According to EAM (force field), W$_{3}$Fe [Fm$\bar{3}$m] has a longitudinal wave velocity of the polycrystalline aggregate of 4.984 km s⁻¹, a S-wave velocity of the polycrystalline material of 2.723 km s⁻¹ and a θ$_{D}$^el of 367.6 K.
According to DFT (LDA), NaCl has a longitudinal wave velocity of the polycrystalline aggregate of 4.862 km s⁻¹, a S-wave velocity of the polycrystalline material of 2.760 km s⁻¹ and a θ$_{D}$^el of 333.5 K. As measured, it has a longitudinal speed of sound of 4.666 km/s (isotropic speed), a transverse speed of sound of 2.611 km/s (rock salt, 298 K, Hill average of measured single-crystal constants, ultrasonic pulse) and a Debye temperature of 321 K (cubic, single crystal).
According to PET-MAD-S 1.6 (machine-learned potential), rock-salt NaF [Fm-3m] has a longitudinal wave velocity of the polycrystalline aggregate of 5.875 km s⁻¹, a S-wave velocity of the polycrystalline material of 3.449 km s⁻¹ and a θ$_{D}$^el of 495.1 K. Experiment gives it a longitudinal speed of sound of 5.666 km/s (isotropic speed), a transverse speed of sound of 3.323 km/s (NaCl structure, polycrystal, derived from elastic constants and density, VRH average) and a Debye temperature of 492 K (NaCl structure, from elastic constants, near 0 K).
According to PET-OMAD-S+D3(BJ) (machine-learned potential), In$_{6}$As$_{3}$SbP$_{2}$ [P31m] has a longitudinal wave velocity of the polycrystalline aggregate of 4.074 km s⁻¹, a S-wave velocity of the polycrystalline material of 2.108 km s⁻¹ and a θ$_{D}$^el of 233.4 K.
At the PET-OMat-S (machine-learned potential) level, ordered In$_{0.75}$Ga$_{0.25}$Sb [P$\bar{4}$3m] shows a longitudinal wave velocity of the polycrystalline aggregate of 3.392 km s⁻¹, a S-wave velocity of the polycrystalline material of 1.867 km s⁻¹ and a θ$_{D}$^el of 189.6 K.
At the DFT-PBEsol level, InAlLi$_{2}$Se$_{4}$ [I$\bar{4}$] shows a longitudinal wave velocity of the polycrystalline aggregate of 3.748 km s⁻¹, a S-wave velocity of the polycrystalline material of 1.918 km s⁻¹ and a θ$_{D}$^el of 220.3 K.
At the WC level, CdMgSi$_{2}$As$_{4}$ [I$\bar{4}$] shows a longitudinal wave velocity of the polycrystalline aggregate of 4.922 km s⁻¹, a S-wave velocity of the polycrystalline material of 2.617 km s⁻¹ and a θ$_{D}$^el of 301.8 K.
At the DFT-PBEsol level, rock-salt ZnO [Fm-3m] shows a longitudinal wave velocity of the polycrystalline aggregate of 6.307 km s⁻¹, a S-wave velocity of the polycrystalline material of 3.113 km s⁻¹ and a θ$_{D}$^el of 485.4 K. As measured, ZnO (P63mc) has a longitudinal speed of sound of 6350 m/s and a Debye temperature of 416 K. As measured, ZnO (wurtzite, P63mc) has a transverse speed of sound of 2.833 km/s (single crystal, 293 K, Hill average from single-crystal constants, ultrasonic pulse).
According to GFN1-xTB (tight binding), ordered Sn$_{0.5}$Ge$_{0.5}$ [F$\bar{4}$3m] has a longitudinal wave velocity of the polycrystalline aggregate of 4.128 km s⁻¹, a S-wave velocity of the polycrystalline material of 2.023 km s⁻¹ and a θ$_{D}$^el of 222.1 K.
According to MACE-MPA-0 (machine-learned potential), Al has a longitudinal wave velocity of the polycrystalline aggregate of 6.599 km s⁻¹, a S-wave velocity of the polycrystalline material of 3.183 km s⁻¹ and a θ$_{D}$^el of 418.7 K. When it is measured, the longitudinal speed of sound is 6300 m/s (typical value), the transverse speed of sound is 3.1 km/s (273 K) and the Debye temperature is 398 K (representative value).
According to PET-OMat-S+D3(BJ) (machine-learned potential), SnSi3C4 [P-43m] has a longitudinal wave velocity of the polycrystalline aggregate of 9.290 km s⁻¹, a S-wave velocity of the polycrystalline material of 5.788 km s⁻¹ and a θ$_{D}$^el of 840.5 K.
According to PET-OMat-S (machine-learned potential), B2 NiAl [Pm-3m] has a longitudinal wave velocity of the polycrystalline aggregate of 6.571 km s⁻¹, a S-wave velocity of the polycrystalline material of 3.523 km s⁻¹ and a θ$_{D}$^el of 511.4 K.
According to LDA+U, cubic SrTiO3 [Pm-3m] has a longitudinal wave velocity of the polycrystalline aggregate of 8.342 km s⁻¹, a S-wave velocity of the polycrystalline material of 4.878 km s⁻¹ and a θ$_{D}$^el of 712.2 K. Experiment gives it a longitudinal speed of sound of 8.03 km/s (perovskite structure, polycrystal), a transverse speed of sound of 4.778 km/s (perovskite, 298 K, Hill average of single-crystal elastic constants, ultrasonic pulse) and a Debye temperature of 490 K.
According to MACE-MPA-0 (machine-learned potential), cubic perovskite NbSrO$_{3}$ [Pm$\bar{3}$m] has a longitudinal wave velocity of the polycrystalline aggregate of 6.992 km s⁻¹, a S-wave velocity of the polycrystalline material of 3.680 km s⁻¹ and a θ$_{D}$^el of 513.6 K.
According to DFT-PBE, Pt has a longitudinal wave velocity of the polycrystalline aggregate of 3.949 km s⁻¹, a S-wave velocity of the polycrystalline material of 1.635 km s⁻¹ and a θ$_{D}$^el of 220.2 K. Experimentally, it has a longitudinal speed of sound of 3.96 km/s (298 K), a transverse speed of sound of 1681 m/s (polycrystal, 293 K) and a Debye temperature of 225 K (fcc, 298 K).
According to PET-OMAD-S (machine-learned potential), Ga$_{2}$AlIn$_{3}$P$_{5}$As [P1] has a longitudinal wave velocity of the polycrystalline aggregate of 5.075 km s⁻¹, a S-wave velocity of the polycrystalline material of 2.765 km s⁻¹ and a θ$_{D}$^el of 322.4 K.